{"formula": "beta-Li2TiO3", "sg": "C2/c", "case": "-1% biaxial strain in the (100) plane", "xc": "DFT-PBE", "cell parameter a [Å]": 5.113, "unit-cell parameter b [Å]": 8.747, "lattice parameter c [Å]": 9.700, "density [g cm⁻³]": 3.408, "average nearest-neighbor distance [Å]": 2.001, "shortest O–neighbor distance in the first coordination shell [Å]": 1.960, "lab value": "Li2TiO3 (C2/c): a = 5.049, b = 8.807, c = 9.715 Å (powder X-ray diffraction, on the paper's own axes); unstrained Li2TiO3 (C2/c): density = 3.42 g/cm³"}
{"formula": "barium calcium chloride (Ba2CaCl6)", "sg": "I4/mmm", "xc": "DFT-PBEsol", "calculated Eg^dir [eV]": 4.555}
{"formula": "potassium lanthanum zirconium oxide (KLaZr2O6)", "sg": "P4/mmm", "xc": "DFT-PBEsol", "Hill shear modulus [GPa]": 86.53, "VRH Young's modulus [GPa]": 221.4, "C11 [GPa]": 311.2, "C12 [GPa]": 69.27, "C13 [GPa]": 100.2}
{"formula": "Mo2S5Se3W2", "case": "2D form, +3.6% in-plane uniaxial strain perpendicular to the shortest lattice vector", "xc": "optB88-vdW", "calculated Eg^dir [eV]": 1.490}
{"formula": "MnI2 (manganese(II) iodide)", "sg": "C2/m", "xc": "r²SCAN+rVV10", "largest on-site spin moment [Bohr magnetons]": 4.454, "lab value": "MnI2 (CdI2 type, P-3m1): ordered moment = 4.6 μB (for Mn, helimagnetic phase)"}
{"formula": "SeTeZn2", "sg": "P3m1", "case": "uniaxial strain ∥ [0001]: +3%, transverse dimensions constant", "xc": "DFT-PBEsol", "calculated Eg^dir [eV]": 0.210, "lab value": "unstrained ZnSe0.5Te0.5 (alloy, F-43m): band gap = 2.12 eV"}
{"formula": "wurtzite AlSb", "sg": "P63mc", "xc": "DFT (LDA)", "volume [Å³ per atom]": 28.4, "lab value": "AlSb (F-43m): volume = 28.86 Å³/atom (diffraction)"}
{"formula": "magnesium mercury sulfide (MgHgS2)", "sg": "R3m", "xc": "PET-OMAD-S (machine-learned potential)", "Hill shear modulus [GPa]": 15.23, "VRH Young's modulus [GPa]": 41.96, "C11 [GPa]": 83.85, "C12 [GPa]": 48.38, "C13 [GPa]": 41.32, "C33 [GPa]": 83.09}
{"formula": "sodium iron oxide (Na4FeO3)", "sg": "Cc", "case": "uniaxial strain ∥ [001]: +2%", "xc": "DFT-r2SCAN", "calculated bandgap [eV]": 0.94}
{"formula": "tantalum niobium nitride (Ta3Nb5N8)", "sg": "P3m1", "case": "uniaxial strain ∥ [0001]: +1%", "xc": "DFT-PBEsol", "volume [Å³ per atom]": 10.7}
{"formula": "AlGaIn2N8Sc4", "sg": "Cm", "case": "uniaxial strain ∥ [010]: +1.5%", "xc": "DFT (LDA)", "directionally averaged hole effective mass (harmonic mean) [m₀]": 0.573}
{"formula": "tantalum molybdenum sulfide (TaMo3S8)", "sg": "Imm2", "case": "ε_biax = +4.5% in the (010) plane, all other strains zero", "xc": "DFT (LDA)", "calculated bandgap [eV]": 0.00}